GGA-PBEsol predicts that In1 Sb2 Te1 (No. 2) (remark: doubtful) has a lattice constant b of 6.900 Å.
DD-r²SCANH gives ordered MgSn<sub>0.75</sub>Ge<sub>0.25</sub>N<sub>2</sub> (No. 1) a computed band gap of 3.2 eV.
r2SCAN meta-GGA predicts that KAsF6 (R-3) (-1.5% uniaxial strain along [0001]) has a lattice constant a of 7.327 Å, a lattice constant c of 7.061 Å, a density of 3.460 g/cm³, a mean distance to the nearest neighbour of 1.881 Å, a shortest distance from F to its first shell of neighbours of 1.740 Å and a longest distance from F to its first shell of neighbours of 1.740 Å. In experiments on unstrained KAsF6 (R-3), a = 7.39 Å (single crystal, single-crystal XRD).
HSE06 hybrid DFT gives Ag1 Cu2 Lu3 O6 (No. 12) a volume of 15 Å³/atom.
optPBE-vdW gives ordered Ga<sub>0.75</sub>Al<sub>0.25</sub>As<sub>0.5</sub>Sb<sub>0.5</sub> (No. 156) a shear modulus (Hill average) of 30.92 GPa, a Young's modulus (Hill average) of 77.13 GPa, an elastic constant C11 of 95.47 GPa, an elastic constant C12 of 34.38 GPa, an elastic constant C13 of 20.86 GPa and an elastic constant C33 of 114.5 GPa.
GGA-PBEsol gives MgAl2O4 (Cmcm) (+1.5% uniaxial strain along [100]) a static permittivity of 16. Experiment gives unstrained MgAl2O4 (spinel, Fd-3m) a static permittivity of 8.6 (ceramic, plasma-sprayed free-standing coating, at 10 kHz).
r²SCAN+SOC gives In2 N1 Sb1 (No. 160) a volume of 24 Å³/atom.
OFR2 predicts that Mo2 W5 (No. 166) has a volume of 16 Å³/atom.
optPBE-vdW predicts that Ga2 Hg1 Se1 Te3 (No. 1) has a hole mass (harmonic mean over directions) of 0.177 m_e.
r2SCAN meta-GGA predicts that Ge5SSeTe3 (Cm) (remark: without LO-TO splitting) has a top optical phonon of 254 cm-1.
r²SCAN-L predicts that Co1 Mn2 Mo1 O6 (No. 146) (remark: doubtful: it includes the strain energy of another functional's geometry) has an energy of formation of -1.7 eV/atom.
r2SCAN meta-GGA gives Bi2 In2 O1 S5 (No. 1) ((010) biaxial strain, ε = -2.25%) a lowest optical phonon at the zone centre (negative if imaginary) of 40.46 cm⁻¹, a mean electronic relative permittivity of 8.963 and a long-wavelength refractive index (mean over directions) of 2.994.
r²SCAN+rVV10 gives F6 In1 Sb1 V1 (No. 143) ((0001) biaxial strain, ε<sub>∥</sub> = +2%, ε<sub>⊥</sub> = 0) (remark: without LO-TO splitting) a top optical phonon of 463 cm-1.
GGA-PBEsol gives Cr1 F6 Ni1 (No. 148) (remark: not the ground state) a volume of 11 Å³/atom.
GGA-PBEsol gives Ir1 Rh1 Sn4 (No. 123) a bulk modulus of 122 GPa.
DFT-LDA predicts that As3 Ga6 P2 Sb1 (No. 25) (remark: doubtful: it includes the strain energy of another functional's geometry) has an energy of formation of -0.3 eV/atom.
HSE06 hybrid DFT gives AuCuZnAl (F-43m) an energy of formation of -0.3 eV/atom.
MS-B86bl predicts that Au1 Li3 Se2 (No. 167) has a mean electron mass of 0.30 m_e.
WC predicts that Ga6 In1 Zn1 (No. 123) (remark: doubtful: it includes the strain energy of another functional's geometry) has an energy of formation of 0.1 eV/atom.
PET-OMAD-S (machine-learned potential) gives ordered Si<sub>0.5</sub>Ge<sub>0.5</sub> (No. 8) (under an applied pressure of 3 GPa) (remark: without LO-TO splitting) a top optical phonon of 495 cm-1. Experiment gives Si0.5Ge0.5 (diamond-type random alloy, Fd-3m) a highest zone-centre phonon of 490 cm⁻¹ (film, 300 K, Raman scattering).
DFT-LDA predicts that Al2 Se5 (No. 87) has a volume of 23 Å³/atom.
PET-OMat-S (machine-learned potential) predicts that ordered Ga<sub>0.25</sub>Al<sub>0.25</sub>In<sub>0.5</sub>As<sub>0.5</sub>P<sub>0.25</sub>Sb<sub>0.25</sub> (No. 6) has a shear modulus (Hill average) of 28.96 GPa, a Young's modulus (Hill average) of 73.39 GPa, a highest zone-centre vibration of the computed cell of 371.2 cm⁻¹, an energy of mixing from GaAl3As2PSb and GaIn3As2PSb in the Pm structure of -3.437 meV/atom, a Poisson's ratio (Hill average) of 0.267 and a Vickers hardness (empirical estimate) of 4.373 GPa.
GGA-PBEsol gives K1 Pb1 Sb1 (No. 129) a volume of 38 Å³/atom.
optB88-vdW predicts that Al1 Os6 Si1 (No. 123) has a computed band gap of 0.0 eV.